DFT (r2SCAN) run on Li12Mo5O17 (space group P-1) finished: volume = 8.9 Å³/atom
r2SCAN+U run on 3R-CuFeO2 finished: volume = 11.4 Å³/atom; vs experiment: volume 11.41 Å³/atom (diffraction)
DFT (r2SCAN) run on AgCd3 (space group P-6m2) finished: volume = 20.1 Å³/atom
DFT (r2SCAN) run on perovskite LaTmO3 finished: volume = 14.7 Å³/atom
DFT (r2SCAN) run on Ta8W56N (space group I4mm), ISPIN = 1 finished: volume = 16.0 Å³/atom
DFT (r2SCAN) run on Ca2Ru2O7 (space group Fd-3m) finished: volume = 12.1 Å³/atom
DFT (r2SCAN) run on Gd3Ni6In2 (space group Im-3m) finished: volume = 17.4 Å³/atom
DFT (r2SCAN) run on Zr3Ru4In (space group Im-3m) finished: volume = 16.9 Å³/atom
DFT (r2SCAN) run on Mg3ZnSe4 (space group P-43m) finished: volume = 25.3 Å³/atom
vdW-DF-cx run on α-GaGeTe finished: volume = 27.6 Å³/atom
r2SCAN+rVV10 run on monoclinic Li2ZrO3 (space group C2/c) finished: volume = 10.0 Å³/atom
r2SCAN+rVV10 run on Y3GaO6 (space group Cmc21) finished: volume = 13.1 Å³/atom
DFT (r2SCAN) run on LaMgCu2 (space group P63/mmc) finished: volume = 20.9 Å³/atom
r2SCAN+rVV10 run on TlSnS3 (space group P-1) finished: volume = 26.0 Å³/atom
DFT (r2SCAN) run on Sc3Mn2Ga6 (space group Pnma) finished: volume = 16.8 Å³/atom; vs experiment: volume 16.56 Å³/atom (diffraction)
r2SCAN+rVV10 run on PtGaSn (space group P4/nmm) finished: volume = 19.7 Å³/atom
r2SCANh run on Sr8Pt7ZrTe8O48 (space group P312) finished: volume = 14.2 Å³/atom
DFT (r2SCAN) run on Ta8N13 (space group Pm), ISPIN = 1 finished: volume = 13.0 Å³/atom
r2SCAN+rVV10 run on GdSb2 (space group Cmce) finished: volume = 27.9 Å³/atom
DFT (r2SCAN) run on Nd3Ni2Ga3 (space group Cmcm) finished: volume = 20.9 Å³/atom
DFT (r2SCAN) run on IrBe (space group Pm-3m) finished: volume = 10.8 Å³/atom
DFT (r2SCAN) run on CoBeGe2P4 (space group I-4) finished: volume = 18.2 Å³/atom
DFT (r2SCAN) run on Bi6FeNb3O18 (space group P1) finished: volume = 13.7 Å³/atom
r2SCAN+rVV10 run on CuMnO2 (space group C2/m) finished: volume = 11.3 Å³/atom; vs experiment: volume 11.38 Å³/atom (diffraction)
r2SCANh run on Cu4Al4MoO4(SO4)7 (space group Cm) finished: volume = 12.8 Å³/atom
r2SCAN+rVV10 run on Hg16Zn8CSe24 (space group P1), ISPIN = 1 finished: volume = 26.0 Å³/atom
HSEsol run on MgTe2O5 (space group Pbcn) finished: volume = 14.1 Å³/atom; vs experiment: volume 14.44 Å³/atom (295 K, diffraction)
DFT (r2SCAN) run on CaCu2Zn9 (space group I41/amd) finished: volume = 15.0 Å³/atom
DFT (r2SCAN) run on Sm3Hg5In (space group P63/mcm) finished: volume = 25.1 Å³/atom
DFT (r2SCAN) run on KLaGeS4 (space group P21) finished: volume = 27.2 Å³/atom
r2SCAN+rVV10 run on Sr2CdIn3 (space group P3m1) finished: volume = 29.2 Å³/atom
DFT (r2SCAN) run on LiHg3 (space group P63/mmc) finished: volume = 21.5 Å³/atom